USiS (P4/nmm): theory against experiment

### Density
| source | value | notes |
|---|---|---|
| r2SCAN | 8.14 g/cm³ | calculated |
| PBEsol | 9.18 g/cm³ | calculated |
| lab | 8.42 g/cm³ | tetragonal, calculated from X-ray cell |

### Volume
| source | value | notes |
|---|---|---|
| SevenNet-0 (machine-learned potential) | 18.86 Å³/atom | calculated |
| HSEsol | 19.43 Å³/atom | calculated |
| HSE06 | 19.92 Å³/atom | calculated |
| TM | 18.2 Å³/atom | calculated |
| LDA | 17.64 Å³/atom | calculated |
| MACE-MPA-0 (machine-learned potential) | 18.67 Å³/atom | calculated |
| PET-OMat-S (machine-learned potential) | 18.75 Å³/atom | calculated |
| r2SCAN | 20.28 Å³/atom | calculated |
| PBEsol | 17.98 Å³/atom | calculated |
| rVV10 | 19.88 Å³/atom | calculated |
| lab | 19.59 Å³/atom | diffraction |

### Lattice constant a
| source | value | notes |
|---|---|---|
| PBEsol | 3.711 Å | calculated |
| lab | 3.767 Å | diffraction |

### Lattice constant c
| source | value | notes |
|---|---|---|
| PBEsol | 7.831 Å | calculated |
| lab | 8.285 Å | diffraction |